Simulation summary

Crystal & Symmetry & System & experimental value & Theory & Remark & Result \\
\hline
CaAuCuGe$_{2}$ & I$\bar{4}$m2 & - & - & DFT-PBEsol & - & volume per atom 18.5 Å3/atom \\
Ba5SSe4 & Immm & (100) surface, 6.9 Å film & - & DFT-r2SCAN & - & E$_{vac}$ − E$_{CBM}$ 2.18 eV \\
Cu$_{2}$CrSe$_{4}$ & I$\bar{4}$2m & free-standing 2D crystal, 2-layer slab & - & HLE17 & - & E$_{vac}$ − E$_{CBM}$ 6.43 eV \\
RhNiCu$_{6}$ & P4/mmm & silver on the copper site (next to 8 Cu and 4 Rh), 1 of 24 replaced & - & DFT-r2SCAN & - & unit cell dimension a 3.647 Å; c-axis length 7.114 Å; ⟨d⟩ from the doped site to its 12 NNs 2.640 Å; relative variation of the volume per atom 1.595 % \\
Sc$_{3}$AlN$_{4}$ & Pmmn & - & - & DFT-HSE06 & - & calculated energy gap 1.35 eV \\
La$_{2}$Rh$_{3}$GaSi$_{4}$ & P$\bar{4}$m2 & neutral interstitial silicon, vs. pure elements, 30 atoms/cell & - & DFT-HSE06 & doubtful: it includes the strain energy of another functional's geometry & formation energy E$_{f}$ 1.22 eV \\
RbAuSeS$_{2}$ & C2/c & - & - & DFT-HSE06 & - & calculated E$_{g}$ (direct) 2.748 eV \\
W$_{4}$Te$_{3}$Se$_{9}$ & P1 & - & - & rVV10 & - & density of states within about 0.4 eV of the Fermi energy 0.448 states/eV per atom; excess enthalpy over a mechanical mixture of Cmcm WTe$_{3}$ and Cmcm WSe$_{3}$ 3.036 meV atom⁻¹ \\
Hf5N4 & R-3m & O substituting for N (site 2 of 2), 1 in 16 & - & DFT-PBEsol & - & density of states within about 0.4 eV of the Fermi energy 0.431 states/eV per atom \\
Ba$_{2}$YS$_{3}$ & - & (10$\bar{1}$0)-oriented slab, around 14 Å in thickness, indices relative to the ordered structure's axes, outermost Ba exchanged for Pb & - & DFT-r2SCAN & - & density of states within about 0.2 eV of the Fermi energy 0.335 states/eV per atom \\
CoPt$_{4}$Ni$_{3}$ & C2/m & neutral nickel vacancy (next to 2 Co, 4 Ni and 6 Pt), 24-site supercell & - & DFT-r2SCAN & - & density of states within about 0.4 eV of the Fermi energy 0.761 states/eV per atom; spin polarisation near the Fermi level -53.58 %; net μ$_{spin}$ per cell 16.47 μ_B; highest spin magnetic moment among all atomic sites 2.223 μ_B \\
VPd$_{2}$Ag & P4/mmm & - & - & PBEsol+SOC & - & density of states within about 0.2 eV of the Fermi energy 0.945 states/eV per atom \\
Mg$_{2}$CdHf$_{3}$N$_{6}$ & P31m & - & - & SevenNet-l3i5 (machine-learned potential) & - & volume per atom 13.0 Å3/atom \\
Sr$_{4}$Ga$_{3}$Ge & Pmm2 & neutral gallium vacancy (site 2 of 3), 32-site supercell & - & DFT-PBEsol & - & density of states within about 0.4 eV of the Fermi energy 0.737 states/eV per atom \\
Hf$_{8}$CN$_{4}$ & R$\bar{3}$m & arsenic on the nitrogen site (site 2 of 2), 1 of 8 replaced & - & r²SCAN+D3(BJ)-ATM & - & density of states within about 0.4 eV of the Fermi energy 0.414 states/eV per atom \\
ZnIn3AsTe4 & P1 & Cd substituting for Zn, 1 in 4 & - & DFT-HSE06 & - & calculated widest DOS gap near the Fermi level E$_{F}$ 1.458 eV; calculated energy gap between occupied and unoccupied states 1.458 eV \\
Ba$_{3}$Sc$_{2}$TaO$_{9}$ & P$\bar{3}$m1 & neutral interstitial tantalum, 30-site supercell & - & DFT-HSE06 & - & density of states within about 0.4 eV of the Fermi energy 0.056 states/eV per atom \\
CoAg$_{2}$Cu$_{3}$ & P$\bar{3}$m1 & - & - & DFT-PBEsol & - & lowest ω$_{opt}$(Γ) (< 0 if imaginary) 48.65 1/cm \\
LiO & P42/mnm & Na substituting for Li, 1 in 16 & undoped LiO (P63/mmc): optical gap = 3.0 eV (powder, 295 K, UV/Vis diffuse reflectance) & DFT-r2SCAN & - & calculated widest DOS gap near the Fermi level E$_{F}$ 3.768 eV; calculated energy gap between occupied and unoccupied states 3.768 eV \\
Sc4AgZn & P4/mmm & - & - & WC & doubtful: it includes the strain energy of another functional's geometry & E$_{form}$ -0.17 eV atom⁻¹ \\
PbCdSe$_{2}$ & C2/m & indium on the lead site (site 1 of 2), 1 of 12 replaced & - & DFT-HSE06 & doubtful: it includes the strain energy of another functional's geometry & substitution energy 0.57 eV \\
BaNi2SnSb & P4/nmm & - & - & PET-OMat-S (machine-learned potential) & without LO-TO splitting & highest phonon wavenumber at q = 0 (without LO–TO splitting) 175 1/cm \\
Mg$_{2}$BN$_{2}$Br & C2/c & - & - & PET-MAD-S 1.6 (machine-learned potential) & - & E$_{form}$ -1.32 eV atom⁻¹ \\
Fe$_{4}$Co$_{3}$Mn & Pmmm & - & - & DFT-PBEsol & - & volume per atom 11.0 Å3/atom \\
Pb$_{4}$SnS$_{2}$Se$_{3}$ & R3m & - & - & DFT-PBEsol & - & calculated energy gap between occupied and unoccupied states 0.023 eV \\
cubic niobium-tin & - & palladium on the tin site, 1 of 8 replaced & - & DFT-PBEsol & - & density of states within about 0.4 eV of the Fermi energy 1.121 states/eV per atom \\
TaWSi & Ima2 & (010) surface, 12.0 Å film & - & DFT-r2SCAN & - & surface energy σ 3.19 J m-2 \\
Sc$_{3}$HfC$_{2}$S$_{2}$ & P3m1 & (11$\bar{2}$0) face, film 6.8 angstroms in thickness & - & DFT-PBEsol & - & calculated energy gap 0.00 eV \\
AgSnSb & P3m1 & - & - & DFT (LDA) & - & calculated energy gap 0.00 eV \\
ZrNiInSe$_{3}$ & Cmcm & neutral nickel vacancy, vs. pure elements, 36 atoms/cell & - & DFT-PBEsol & - & formation energy E$_{f}$ 0.76 eV \\
Mg$_{2}$Pb$_{2}$Se$_{3}$Te & P1 & - & - & PET-MAD-S 1.6 (machine-learned potential) & - & shear modulus (VRH average) 19.42 GPa; VRH Young's modulus 50.26 GPa; ν$_{VRH}$ 0.294; polycrystalline P-wave velocity 3.232 km s⁻¹; polycrystalline shear wave velocity 1.746 km s⁻¹; elastic Debye temperature θ$_{D}$ 193.5 K \\
TaNbMo$_{2}$C$_{2}$ & P3m1 & scandium on the tantalum site, 1 of 4 replaced & - & DFT-PBEsol & - & density of states within about 0.4 eV of the Fermi energy 0.393 states/eV per atom \\